Calculated properties

Crystal, Symmetry, System, Theory, Remark, Volume [A^3/atom], observed
Li₂InAlSe₃S, P1, -, DFT (PBEsol), -, 23.4, -
Te₂Se, R3m, -3% isotropic strain within the (0001) plane, DFT-LDA, -, 28.4, -
alpha-KrF₂, -, P = 2 GPa, r²SCAN+rVV10, -, 15.9, -
Sr₂TlInBrCl₅, P1, -, MACE-MPA-0 (machine-learned potential), -, 36.0, -
Sc2Ni2Si, Immm, -, HSE06 hybrid DFT, -, 15.2, -
tungstenite (WS₂), P6₃/mmc, under uniaxial strain of +3% in the [112̄0] direction, GFN1-xTB (tight binding), doubtful: it relaxed to a cell whose proportions differ from the given one's by over 8%, 17.4, unstrained WS2 (P63/mmc): volume 17.68 Å³/atom (diffraction)
La₂TiNbGe₂, P4̄m2, -, MACE-MPA-0 (machine-learned potential), -, 23.2, -
Sr₂In₂O₅, I4̄2m, -, r2SCAN meta-GGA, -, 16.1, Sr2In2O5 (Ima2): volume 15.46 Å³/atom (diffraction)
In₄P₂AsSb, P4̄2m, -, DFT-LDA, -, 27.3, -
CoTlSi, P2₁/m, -, MACE-MPA-0 (machine-learned potential), -, 17.4, -
MnS, Cmc2₁, -, SevenNet-0 (machine-learned potential), doubtful, 22.6, MnS (F-43m): volume 21.95 Å³/atom (diffraction)
LuCoH₆, R3̄m, -, PET-OMAD-S+D3(BJ) (machine-learned potential), -, 6.6, -